[GGA-PBEsol] cubic AlRuMo6 (space group Pm-3): G_VRH = 90.56 GPa, Hill-averaged Young's modulus = 243.7 GPa, C11 = 460.2 GPa, C12 = 163.7 GPa, C44 = 64.36 GPa, Poisson's ratio (Voigt–Reuss–Hill average) = 0.345
[PET-OMAD-S (machine-learned potential)] tetragonal beryllium telluride (BeTe) (space group P4_2/mnm): G_VRH = 24.46 GPa, Hill-averaged Young's modulus = 63.63 GPa, total energy per atom referenced to the zinc-blende (B3) structure = 64.91 meV atom⁻¹, Poisson's ratio (Voigt–Reuss–Hill average) = 0.301, aggregate compressional wave velocity VP = 4.194 km/s, transverse wave speed cT in a polycrystalline solid = 2.238 km/s
[PET-MAD-S 1.6 (machine-learned potential)] trigonal AlIn2NAs2 (space group P3m1): G_VRH = 34.51 GPa, Hill-averaged Young's modulus = 89.94 GPa, C11 = 127.1 GPa, C12 = 50.13 GPa, C13 = 44.79 GPa, C33 = 152.2 GPa
[PET-OMat-S (machine-learned potential)] La2PtTe (space group R-3m): G_VRH = 21.16 GPa, Hill-averaged Young's modulus = 56.32 GPa, C11 = 76.88 GPa, C12 = 37.93 GPa, C13 = 44.61 GPa, C33 = 94.97 GPa
[SevenNet-l3i5 (machine-learned potential)] cubic AlRuBa2O6 (space group Fm-3m) (remark: not the ground state): G_VRH = 68.28 GPa, Hill-averaged Young's modulus = 179.2 GPa, C11 = 205.7 GPa, C12 = 135.7 GPa, C44 = 106.6 GPa, Poisson's ratio (Voigt–Reuss–Hill average) = 0.312
[rVV10] monoclinic SrBaGe4As4 (space group P2/m): G_VRH = 27.25 GPa, Hill-averaged Young's modulus = 66.86 GPa, Poisson's ratio (Voigt–Reuss–Hill average) = 0.227
[MACE-MPA-0 (machine-learned potential)] SrLiCu2 (space group R-3m): G_VRH = 17.08 GPa, Hill-averaged Young's modulus = 43.33 GPa, C11 = 65.48 GPa, C12 = 24.91 GPa, C13 = 11.97 GPa, C33 = 55.64 GPa
[PET-OMat-S (machine-learned potential)] TiIr5P (space group P4/mmm): G_VRH = 127.1 GPa, Hill-averaged Young's modulus = 328.9 GPa, C11 = 412.3 GPa, C12 = 194.1 GPa, C13 = 190.2 GPa, C33 = 420.6 GPa
[GGA-PBEsol] orthorhombic PtK2S2 (space group Cmc2_1): G_VRH = 15.87 GPa, Hill-averaged Young's modulus = 41.79 GPa, highest zone-center phonon frequency of the computed cell = 351.9 cm⁻¹, Poisson's ratio (Voigt–Reuss–Hill average) = 0.317, aggregate compressional wave velocity VP = 3.584 km/s, transverse wave speed cT in a polycrystalline solid = 1.857 km/s
[SevenNet-l3i5 (machine-learned potential)] orthorhombic AuLaO3 (space group Ama2): G_VRH = 39.85 GPa, Hill-averaged Young's modulus = 105.0 GPa, Poisson's ratio (Voigt–Reuss–Hill average) = 0.317, aggregate compressional wave velocity VP = 4.261 km/s, transverse wave speed cT in a polycrystalline solid = 2.204 km/s, Debye characteristic temperature from elastic data = 294.4 K
[SevenNet-0 (machine-learned potential)] LiNaHgF6 (space group P312) (remark: doubtful: it relaxed to a cell whose proportions differ from the given one's by over 8%): G_VRH = 8.32 GPa, Hill-averaged Young's modulus = 23.04 GPa, C11 = 53.65 GPa, C12 = 31.07 GPa, C13 = 22.77 GPa, C33 = 43.32 GPa
[r²SCAN] α-SnS (space group Pnma), at 1.5 GPa: G_VRH = 22.31 GPa, Hill-averaged Young's modulus = 55.53 GPa, Poisson's ratio (Voigt–Reuss–Hill average) = 0.244, aggregate compressional wave velocity VP = 3.576 km/s, transverse wave speed cT in a polycrystalline solid = 2.080 km/s [experiment: SnS (Pnma): shear modulus = 23.1 GPa (at room temperature, from the speeds of sound, on a sintered polycrystal); SnS (Pnma) at ambient pressure: Young's modulus = 39.6 GPa (ultrasonic pulse echo), Poisson's ratio = 0.251 (polycrystal, 97% dense, ultrasonic longitudinal and transverse speeds), longitudinal speed of sound = 3715 m/s, or 3.715 km/s (ultrasonic pulse echo), transverse speed of sound = 1701 m/s (ultrasonic pulse echo)]
[PET-OMat-S (machine-learned potential)] cubic ZnMg3Si2 (space group Pn-3m): G_VRH = 38.18 GPa, Hill-averaged Young's modulus = 93.90 GPa, highest zone-center phonon frequency of the computed cell = 332.1 cm⁻¹, ΔE_mix vs. Fm-3m Mg2Si and Fm-3m Zn2Si = 11.61 meV atom⁻¹, Poisson's ratio (Voigt–Reuss–Hill average) = 0.230, aggregate compressional wave velocity VP = 6.424 km/s
[EAM (force field)] W2TaMo3 (space group Cmm2): G_VRH = 121.6 GPa, Hill-averaged Young's modulus = 317.1 GPa, Poisson's ratio (Voigt–Reuss–Hill average) = 0.304, aggregate compressional wave velocity VP = 5.472 km/s, transverse wave speed cT in a polycrystalline solid = 2.906 km/s, Debye characteristic temperature from elastic data = 383.1 K
[MACE-MPA-0 (machine-learned potential)] hexagonal SnTaSe2 (space group P-6m2): G_VRH = 22.11 GPa, Hill-averaged Young's modulus = 59.01 GPa, C11 = 116.3 GPa, C12 = 39.56 GPa, C13 = 25.39 GPa, C33 = 122.2 GPa
[GGA-PBEsol] hexagonal AlRbSi (space group P6_3/mmc): G_VRH = 23.13 GPa, Hill-averaged Young's modulus = 56.38 GPa, C11 = 103.0 GPa, C12 = 31.69 GPa, C13 = 5.17 GPa
[PET-MAD-S 1.6+D3(BJ) (machine-learned potential)] Cd5ZnSeS3Te2 (space group Cm): G_VRH = 16.24 GPa, Hill-averaged Young's modulus = 44.20 GPa, highest zone-center phonon frequency of the computed cell = 298.9 cm⁻¹, ΔE_mix vs. Cm Cd5ZnSe4Te2 and Cm Cd5ZnS4Te2 = -1.075 meV atom⁻¹, Poisson's ratio (Voigt–Reuss–Hill average) = 0.361, aggregate compressional wave velocity VP = 3.739 km/s
[PET-OMat-S (machine-learned potential)] tetragonal ScPSe (space group I4/mmm): G_VRH = 50.52 GPa, Hill-averaged Young's modulus = 124.8 GPa, C11 = 175.9 GPa, C12 = 51.62 GPa, C13 = 55.98 GPa, C33 = 79.73 GPa
[GGA-PBEsol] orthorhombic Hf2PbBaO6 (space group Imm2): G_VRH = 71.68 GPa, Hill-averaged Young's modulus = 185.2 GPa, Poisson's ratio (Voigt–Reuss–Hill average) = 0.291, aggregate compressional wave velocity VP = 5.128 km/s, transverse wave speed cT in a polycrystalline solid = 2.782 km/s
[GGA-PBEsol] rhombohedral PbAg2SrCl6 (space group R-3): G_VRH = 7.17 GPa, Hill-averaged Young's modulus = 19.62 GPa, C11 = 33.05 GPa, C12 = 19.34 GPa, C13 = 20.90 GPa
[GGA-PBEsol] rhombohedral YRb3Cl6 (space group R-3): G_VRH = 5.18 GPa, Hill-averaged Young's modulus = 13.87 GPa, C11 = 26.52 GPa, C12 = 14.54 GPa, C13 = 9.26 GPa
[MACE-MPA-0 (machine-learned potential)] cubic SnInY6C2 (space group Fm-3m): G_VRH = 61.26 GPa, Hill-averaged Young's modulus = 147.2 GPa, C11 = 161.7 GPa, C12 = 42.63 GPa, C44 = 62.45 GPa, Poisson's ratio (Voigt–Reuss–Hill average) = 0.202
[PET-OMAD-S (machine-learned potential)] LT-PtTiGe: G_VRH = 58.20 GPa, Hill-averaged Young's modulus = 155.2 GPa, C11 = 205.9 GPa, C12 = 130.1 GPa, C44 = 77.54 GPa, Poisson's ratio (Voigt–Reuss–Hill average) = 0.334
[PET-MAD-S 1.6 (machine-learned potential)] cubic RuVP (space group F-43m): G_VRH = 78.50 GPa, Hill-averaged Young's modulus = 208.1 GPa, C11 = 271.8 GPa, C12 = 162.1 GPa, C44 = 99.85 GPa, Poisson's ratio (Voigt–Reuss–Hill average) = 0.325
[MACE-MPA-0+D3(BJ) (machine-learned potential)] Sn2AuI7 (space group P-1): G_VRH = 6.93 GPa, Hill-averaged Young's modulus = 17.78 GPa, highest zone-center phonon frequency of the computed cell = 171.1 cm⁻¹, Poisson's ratio (Voigt–Reuss–Hill average) = 0.282, aggregate compressional wave velocity VP = 1.981 km/s, transverse wave speed cT in a polycrystalline solid = 1.091 km/s
[PET-MAD-S 1.6 (machine-learned potential)] rhombohedral GaSc2P (space group R-3m): G_VRH = 38.40 GPa, Hill-averaged Young's modulus = 96.84 GPa, C11 = 122.6 GPa, C12 = 30.81 GPa, C13 = 49.42 GPa, C33 = 103.2 GPa
[PET-OMat-S (machine-learned potential)] cubic InAu2 (space group Fd-3m): G_VRH = 12.50 GPa, Hill-averaged Young's modulus = 35.78 GPa, C11 = 91.68 GPa, C12 = 83.95 GPa, C44 = 25.94 GPa, Poisson's ratio (Voigt–Reuss–Hill average) = 0.431
[PBEsol0] trigonal GaMnInF6 (space group P312): G_VRH = 11.85 GPa, Hill-averaged Young's modulus = 32.19 GPa, C11 = 77.62 GPa, C12 = 49.76 GPa, C13 = 23.35 GPa, C33 = 36.07 GPa
[MACE-MPA-0 (machine-learned potential)] monoclinic Zn2MgHgSeTe3 (space group Pm): G_VRH = 16.52 GPa, Hill-averaged Young's modulus = 43.54 GPa, highest zone-center phonon frequency of the computed cell = 257.1 cm⁻¹, ΔE_mix vs. Amm2 HgZn3SeTe3 and Amm2 HgMg3SeTe3 = 16.55 meV atom⁻¹, Poisson's ratio (Voigt–Reuss–Hill average) = 0.318, aggregate compressional wave velocity VP = 3.365 km/s
[GGA-PBEsol] monoclinic BiAgBaSe3 (space group P2_1/m): G_VRH = 21.29 GPa, Hill-averaged Young's modulus = 54.32 GPa, Poisson's ratio (Voigt–Reuss–Hill average) = 0.276, aggregate compressional wave velocity VP = 3.175 km/s, transverse wave speed cT in a polycrystalline solid = 1.767 km/s, Debye characteristic temperature from elastic data = 192.8 K
[PET-OMat-S (machine-learned potential)] W2RuNi (space group P4/mmm): G_VRH = 119.8 GPa, Hill-averaged Young's modulus = 313.8 GPa, C11 = 353.9 GPa, C12 = 265.8 GPa, C13 = 203.4 GPa, C33 = 418.1 GPa
[PET-OMat-S (machine-learned potential)] tetragonal Rb2TeBr4 (space group I4/mmm): G_VRH = 3.88 GPa, Hill-averaged Young's modulus = 9.99 GPa, C11 = 15.82 GPa, C12 = 4.32 GPa, C13 = 4.15 GPa, C33 = 14.15 GPa